Calculated properties

scandium indium nitride Sc2InN3 (P-3m1, #164), -3.6% biaxial strain in the (0001) plane by DFT-HSE06 → calculated band gap 1.79 eV
AuInSTe (I212121, #24) by DFT-HSE06 → calculated band gap 0.20 eV
molybdenum boride MoB2 (I41/amd, #141) by optB88-vdW → calculated band gap 0.00 eV; vs experimental value: MoB2 (phase not stated): band gap 0 eV (a metal, no gap)
SrVNO2 (Ima2), on the lattice of SrNbNO2 by DFT-HSE06 → calculated band gap 2.80 eV
NaYSe2 (P-3m1), on the lattice of NaInSe2 by DFT-r2SCAN → calculated band gap 2.05 eV
calcium magnesium bismuth nitride CaMg3Bi2N6 (P1, #1) by HISS+SOC → calculated band gap 2.28 eV
intermetallic Hf4VRu (P4/mmm, #123) by HSE12s (remark: not the ground state) → calculated band gap 0.00 eV
KBiF4 (I41/amd) by HSE12s → calculated band gap 6.10 eV
magnesium titanium fluoride MgTiF6 (Fm-3m, #225) by r2SCAN0 → calculated band gap 8.07 eV
Li2InGaSe4 (I-4), at 4.5 GPa by DFT-HSE06 → calculated band gap 3.13 eV
barium strontium calcium telluride BaSr2CaTe4 (P2/m, #10), -0.5% biaxial strain in the (100) plane by HISS → calculated band gap 2.62 eV
molybdenum zinc indium fluoride MoZnInF6 (P312, #149) by evGW0@r2SCAN → calculated band gap 5.02 eV
magnesium aluminum hafnium nitride MgAl2HfN4 (P2/m, #10) by DFT-HSE06 → calculated band gap 1.92 eV
Ti2ZrVGe2 (P-4m2), -1% biaxial strain in the (001) plane by HSEsol → calculated band gap 0.00 eV
ScInTe2 (C2/m) by r2SCAN+SOC → calculated band gap 0.00 eV
intermetallic Ta5Fe (P4/mmm, #123), -2.4% biaxial strain in the (100) plane by HSEsol → calculated band gap 0.00 eV
WMoSe4 (R3m) by evGW0@r2SCAN → calculated band gap 1.47 eV; vs experimental value: Mo0.5W0.5Se2 (monolayer, P63/mmc): optical gap 1.57 eV (monolayer, 300 K, photoluminescence)
tin zinc selenide SnZnSe2 (P63mc, #186) by DFT-HSE06 → calculated band gap 0.73 eV
lithium copper germanide LiCu2Ge (Fm-3m, #225) by AM05 → calculated band gap 0.00 eV
magnesium zinc oxide Mg3ZnO4 (P-6m2, #187), +0.75% biaxial strain in the (0001) plane by DFT-HSE06 → calculated band gap 3.95 eV
strontium ruthenium hydride Sr2RuH6 (Fm-3m, #225) by DD-r2SCANH → calculated band gap 4.67 eV
intermetallic NiCu2Sn2 (P-6m2, #187), on the lattice of PdCu2Sn2 by DFT-r2SCAN → calculated band gap 0.00 eV
tantalum aluminum carbide Ta3AlC (Cmcm, #63) by HSE03 → calculated band gap 0.00 eV
intermetallic FePd2Cu (P4/mmm, #123), +1.5% uniaxial strain along [001] by HISS (remark: doubtful: it relaxed to a cell whose proportions differ from the given one's by over 8%) → calculated band gap 0.00 eV